Task: estimate the r2SCAN+D3(BJ) result for Sr2RhZn (R3m).
Answer: DOS within ~0.2 eV of E_F 0.711 states/eV per atom and ⟨v_F⟩ 4.263 10⁵ m/s

Q: What does r2SCAN+rVV10 give for germanium replacing gallium (site 3 of 4) in ordered GaTe₀.₂₅Se₀.₇₅ (Pmn2₁) (substitution level 1/16) (remark: doubtful: it includes the strain energy of another functional's geometry)?
A: The substitutional energy is 1.80 eV.

Q: What does MACE-MPA-0 (machine-learned potential) give for AlSrSiH (P3m1)?
A: The atomic volume is 18.9 Å^3/atom.

Q: What does hybrid DFT (HSE06) give for zirconium replacing tantalum in TaLaCa₂O₆ (R3̄) (substitution level 1/7)?
A: The calculated largest E_g near the Fermi energy is 4.902 eV, the calculated gap between the highest occupied and lowest unoccupied levels is 0.455 eV, the total magnetization of the cell is 1 μB and the maximum atom-resolved spin moment is 0.155 μB.

Q: What does hybrid DFT (HSE06) give for the (10-10) surface of Fe2Co2PtNi (P-3m1) (10.5 Å film)?
A: The work function is 4.04 eV.

Q: What does rVV10 give for InSiTe3 (C2/m)?
A: The shear modulus (VRH average) is 12.70 GPa, the Young's modulus (Voigt–Reuss–Hill average) is 32.83 GPa and the Hill-averaged Poisson ratio is 0.292.

Task: estimate the DFT (PBEsol) result for a neutral W vacancy (site 1 of 3) in Nb3W3Mo (Cm) (28-atom cell).
Answer: DOS within ~0.4 eV of E_F 0.694 states/eV per atom

Q: What does DFT (r2SCAN) give for hafnium replacing vanadium in AlB2-type vanadium diboride (P6/mmm) (substitution level 1/8)?
A: The DOS within ~0.4 eV of E_F is 0.380 states/eV per atom.

Task: estimate the r2SCAN+rVV10 result for phosphorus replacing oxygen in TlWOBr₄ (P1̄) (substitution level 1/4).
Answer: unit-cell edge length a 4.017 Å, cell parameter along the b axis 6.788 Å, length of lattice vector c 7.562 Å, mean dopant–neighbour distance over the 2 closest atoms 2.218 Å and volume change per atom 3.466 %

Task: estimate the GAM result for Rb4TiVF10 (C2/m).
Answer: maximum atom-resolved spin moment 2.188 μB

Q: What does DFT (PBEsol) give for the (100) surface of HfTaNb (I4mm) (8.4 Å film)?
A: The surface energy γ is 2.28 J/m2.

Q: What does r2SCAN+rVV10 give for a neutral sodium vacancy (site 1 of 2) in SnSrNa₂Cl₆ (R3) (30-atom supercell)?
A: The total magnetization of the cell is 1 μB and the maximum atom-resolved spin moment is 0.304 μB.

Q: What does DFT (PBEsol) give for germanium replacing carbon (next to 4 Sn) in SnSi₃C (Imm2) (substitution level 1/10)?
A: The DOS within ~0.4 eV of E_F is 0.138 states/eV per atom.

Task: estimate the DFT (PBEsol) result for a (100) slab of niobium dioxide (NbO₂) (P1̄) (film thickness 8.3 Å).
Answer: DOS within ~0.2 eV of E_F 0.308 states/eV per atom

Q: What does hybrid DFT (HSE06) give for zirconium replacing yttrium (17-fold site) in Ga₈Ag₃Y₃ (C2/m) (substitution level 1/6)?
A: The DOS within ~0.4 eV of E_F is 0.265 states/eV per atom.

Q: What does hybrid DFT (HSE06) give for gallium replacing zinc in ZnLa₂N₂ (I4/mmm) (substitution level 1/5)?
A: The substitutional energy is -0.63 eV.

Task: estimate the DFT (LDA) result for a (101) slab of cobalt digermanide (CoGe₂) (I4/mcm) (film thickness 5.6 Å) (remark: doubtful: it includes the strain energy of another functional's geometry).
Answer: surface energy γ 1.30 J/m2

Q: What does DFT (r2SCAN) give for TiZrTe₃(010) (P2₁/m) (film thickness 9.5 Å)?
A: The surface energy γ is 0.62 J/m2.

Q: What does DFT (r2SCAN) give for a neutral Ga vacancy (4-fold site) in Sr2Cu4Ga3Sn (P-4m2) (30-atom cell)?
A: The DOS within ~0.4 eV of E_F is 0.440 states/eV per atom.

Q: What does hybrid DFT (HSE06) give for a (100) film of WCo2Ni (about 9 Å thick ({110} on the underlying tetragonal axes), with Fe for the outermost Co)?
A: The DOS within ~0.2 eV of E_F is 0.297 states/eV per atom, the spin polarization near the Fermi level is -22.03 % and the maximum atom-resolved spin moment is 3.091 μB.

Q: What does PET-MAD-S 1.6+D3(BJ) (machine-learned potential) give for Mg₅CaP₄ (P3̄m1)?
A: The formation energy is -0.98 eV atom⁻¹.

Task: estimate the DFT (r2SCAN) result for a neutral La vacancy (next to 3 As, 1 Sb and 2 Te) in La4SbAs2Te (P2/m) (32-atom cell).
Answer: DOS within ~0.4 eV of E_F 0.169 states/eV per atom

Q: What does DFT (r2SCAN) give for a neutral tellurium vacancy (site 2 of 3) in ordered CdSe₀.₂₅Te₀.₇₅ (Pc) (32-atom supercell, referenced to the pure elements) (remark: doubtful: it includes the strain energy of another functional's geometry)?
A: The defect formation enthalpy ΔH_f is 2.41 eV.

Q: What does DD-RSH-CAM give for a neutral sulfur vacancy in MnC₂N₂S₂ (P1̄) (28-atom supercell)?
A: The calculated largest E_g near the Fermi energy is 5.083 eV, the calculated gap between the highest occupied and lowest unoccupied levels is 5.083 eV, the total magnetization of the cell is 0.000 μB and the maximum atom-resolved spin moment is 4.632 μB.
In experiments on undoped MnC2N2S2 (C2/m), the band gap is 4.2 eV (powder, diffuse reflectance).

Task: estimate the DFT (PBEsol) result for the (11-20) surface of CdZn3Se2Te2 (P3m1) (4.2 Å film).
Answer: electron affinity χ 3.23 eV

Task: estimate the DFT (PBEsol) result for half-Heusler IrHfAs.
Answer: longitudinal sound velocity v_l (polycrystalline) 4.457 km s⁻¹, v_t (polycrystal) 2.191 km s⁻¹ and Debye temperature (elastic) 276.4 K

Q: What does r2SCAN+SOC give for the (11-20) surface of Nb2CSb (R-3m) (11.4 Å film)?
A: The work function is 4.02 eV.

Q: What does DFT (r2SCAN) give for Zn₃Hg₃Se₂S₂Te₂ (Cm)?
A: The calculated bandgap is 0.38 eV.

Task: estimate the SCAN+rVV10 result for a neutral palladium vacancy in Ga₂PdPtCa (I4̄m2) (25-atom supercell, referenced to the pure elements).
Answer: defect formation enthalpy ΔH_f 1.21 eV

Task: estimate the DFT (PBEsol) result for SrCoRh4P2 (Immm).
Answer: atomic volume 14.8 Å^3/atom

Q: What does N12-SX give for TiRb₂Br₄I₂(010) (C2/m) (film thickness 11.2 Å)?
A: The calculated bandgap is 2.39 eV.

Q: What does r2SCAN+D3(BJ) give for black phosphorus (Cmce)?
A: The unit-cell edge length a is 3.288 Å, the cell parameter along the b axis is 10.60 Å and the length of lattice vector c is 4.441 Å.
In the lab, P (Cmce) shows a = 3.313, b = 10.473, c = 4.374 Å (orthorhombic black phosphorus (A17), neutron powder diffraction, on the paper's own axes).